DFT results

Cu3MnBa2Sb4 (#115) was studied in DFT (PBE), where its volume equals 25.3 Å³/atom.
VSn3Sr4O12 (#14) was studied in r2SCAN+U, where its volume equals 12.9 Å³/atom.
Within r2SCAN+rVV10, Tl2Ag2TeS (Pmc21) is found to have a volume of 25.2 Å³/atom.
Within r2SCAN+U, Co2Sr7O10 (#44) is found to have a volume of 15.3 Å³/atom.
Experiment gives SrO (Fm-3m) a volume of 14.99 Å³/atom (diffraction). Within DFT (r2SCAN), SrO (Pm) is found to have a volume of 19.4 Å³/atom.
Within r2SCAN+U, Mn4NaO8 (#76) is found to have a volume of 10.8 Å³/atom.
Experimentally, MnSeO3 (P21/c) has a volume of 14.76 Å³/atom (293 K, diffraction). MnSeO3 (#46) was studied in r2SCAN+U, where its volume equals 15.6 Å³/atom.
Within r2SCAN+U+rVV10, VIBr2 (P-1) is found to have a volume of 31.2 Å³/atom.
Within DFT (r2SCAN), Ni3Mn2Si (#194) is found to have a volume of 11.9 Å³/atom.
RhFeBaAs2 (#119) was studied in DFT (r2SCAN), where its volume equals 21.4 Å³/atom.
CrCsF3 (#15) was studied in r2SCAN+U+rVV10, where its volume equals 18.6 Å³/atom.
Cs3PaO4 (I-4m2) was studied in DFT (r2SCAN), where its volume equals 24.0 Å³/atom.
As measured, In2CdS4 (Fd-3m) has a volume of 22.48 Å³/atom (diffraction). Within r2SCAN+rVV10, cubic In2CdS4 is found to have a volume of 23.0 Å³/atom.
Within DFT (r2SCAN), Mo2SrO7 (#42) is found to have a volume of 12.7 Å³/atom.
Ni2ThSi (#166) was studied in DFT (r2SCAN), where its volume equals 16.5 Å³/atom.
InCu2Gd2 (#127) was studied in DFT (r2SCAN), where its volume equals 21.6 Å³/atom.
Within r2SCAN+D4, (Se6)(NH3)2 (P-1) is found to have a volume of 18.2 Å³/atom.
Mo6PaS8 (#148) was studied in DFT (r2SCAN), where its volume equals 18.1 Å³/atom.
In the lab, PbF2 (Fm-3m) shows a volume of 17.38 Å³/atom (diffraction). Within r2SCANh, PbF2 (#186) is found to have a volume of 16.7 Å³/atom.
Within DFT (r2SCAN), TlNaRb2F6 (#225) is found to have a volume of 17.0 Å³/atom.
Y3CrO6 (R-3) was studied in r2SCAN+U, where its volume equals 13.4 Å³/atom.
LiMnGe (P21/m) was studied in DFT (r2SCAN), where its volume equals 16.0 Å³/atom.
Within r2SCANh, SrLiP7 (#198) is found to have a volume of 26.1 Å³/atom.
AuNi3Sb8 (#148) was studied in DFT (r2SCAN), where its volume equals 21.6 Å³/atom.